Computed values

Crystal & Space group & Case & Method & Remark & Result & experiment \\
\hline
ZnLaSn & I4/mmm & - & DFT-PBEsol & - & bulk modulus 62 GPa & - \\
LaSeO3F & P-1 & - & DFT-PBEsol & - & static dielectric constant 9.2 & - \\
BeZn$_3$Te$_4$ & P-43m & - & DFT-PBEsol & - & volume 26.4 Å³/atom & - \\
ScAl3N4 & Amm2 & +1% biaxial strain in the (010) plane & DFT-r2SCAN & - & longest distance from Sc to its first shell of neighbours 2.067 Å; strain normal to the (010) plane -0.650 % & - \\
YNiInSi$_2$ & I-4m2 & - & DFT-HSE06 & - & bulk modulus 107 GPa & - \\
HfSn$_2$Se$_6$ & R-3 & +1.2% uniaxial strain parallel to [11-20] & r²SCAN+D3(BJ) & - & lowest optical phonon at the zone centre (negative if imaginary) 28.03 cm⁻¹ & - \\
BaGeF$_6$ & R-3 & - & PET-MAD-S 1.6 (machine-learned potential) & - & volume 15.0 Å³/atom & BaGeF6 (R-3m): volume 13.63 Å³/atom (diffraction) \\
Zr4GeSi & I422 & - & MS-B86bl & - & density of states within about 0.2 eV of the Fermi level 0.484 states/eV per atom & - \\
Ti$_3$GaN$_4$ & Pm-3m & - & DFT-PBEsol & - & volume 9.5 Å³/atom & - \\
NbAsS & Immm & - & rev-vdW-DF2 & - & density of states within about 0.2 eV of the Fermi level 0.766 states/eV per atom & - \\
Ca$_2$Y$_2$AgAuTe$_6$ & Amm2 & (001)-plane biaxial strain: -1% & DFT-PBEsol & without LO-TO splitting & highest zone-center phonon 179 cm-1 & - \\
CaTi2Ir2 & I4/mmm & at 5 GPa & DFT-r2SCAN & without LO-TO splitting & highest zone-center phonon 316 cm-1 & - \\
Mo$_4$CoP & I422 & - & DFT-r2SCAN & - & density of states within about 0.2 eV of the Fermi level 0.893 states/eV per atom; Drude plasma energy (mean over directions) 2.743 eV; Drude plasma energy (in the basal plane) 2.698 eV; Drude plasma energy (along c) 2.829 eV; resistivity times mean free path, ρλ (mean over directions) 16.37 10⁻¹⁶ Ω m²; resistivity times mean free path, ρλ (in the basal plane) 16.75 10⁻¹⁶ Ω m² & - \\
InAl$_2$P$_2$As & P3m1 & (10-10) biaxial strain, ε$_∥$ = +4.5%, ε$_⊥$ = 0 & DFT-PBEsol & - & energy relative to the unstrained cell 46.48 meV/atom; mean in-plane stress, positive in tension 6.603 GPa & - \\
Ni$_2$CuAl$_3$ & Cmmm & - & optB86b-vdW & - & volume 12.3 Å³/atom & - \\
CdSbAs & P3m1 & - & DFT-PBEsol & - & lowest optical phonon at the zone centre (negative if imaginary) 94.44 cm⁻¹ & - \\
KNaSrSn & F-43m & - & DFT-PBEsol & - & formation energy -0.30 eV/atom & - \\
CaFeBiHfO$_6$ & R3 & - & DFT-PBEsol & not the ground state & formation energy -2.25 eV/atom & - \\
Ba2Sr2P2O & I4/mmm & - & mBEEF & - & formation energy -1.77 eV/atom & - \\
LiFeO$_2$ & P2/c & - & DFT-PBEsol & - & magnetic moment 0.00 μB/atom & - \\
Hf$_6$Nb$_2$VIn$_3$ & Cmmm & - & DFT-PBEsol & - & volume 19.9 Å³/atom & - \\
AlB & R3m & - & HISS & - & volume 11.0 Å³/atom & - \\
TiPt$_2$Se$_5$Te & Cm & - & HSE06+D3(BJ) & - & computed smallest direct gap 0.640 eV & - \\
KNaLi2S2 & P4mm & - & DFT-HSE06 & - & computed smallest direct gap 3.736 eV & - \\
CaZnC$_2$N$_4$ & R-3m & m/n superlattice, m = 2, n = 2 & DFT (LDA) & doubtful: it includes the strain energy of another functional's geometry & formation energy -0.71 eV/atom & - \\
PtPb2 & Fm-3m & - & HSE12s+SOC & - & lowest optical phonon at the zone centre (negative if imaginary) 96.37 cm⁻¹ & - \\
AgZnSH & R-3m & - & DFT-r2SCAN & - & electron effective mass 0.60 m_e & - \\
WVSiGe$_3$ & Amm2 & - & DFT-r2SCAN & - & density of states within about 0.2 eV of the Fermi level 0.342 states/eV per atom; Drude plasma energy (mean over directions) 3.801 eV; resistivity times mean free path, ρλ (mean over directions) 16.95 10⁻¹⁶ Ω m² & - \\
RuIrNiAl3 & P3m1 & - & optPBE-vdW & - & volume 13.3 Å³/atom & - \\
HfNF & R-3m & - & DFT-PBEsol & - & volume 11.4 Å³/atom & - \\
Ba & Im-3m & - & DFT-r2SCAN & - & density of states within about 0.2 eV of the Fermi level 1.260 states/eV per atom; mean Fermi velocity 3.891 10⁵ m/s; Drude plasma energy (mean over directions) 2.884 eV; resistivity times mean free path, ρλ (mean over directions) 25.77 10⁻¹⁶ Ω m² & - \\
IrCu$_2$Al$_3$ & Cmmm & - & DFT-PBEsol & - & computed band gap 0.00 eV & - \\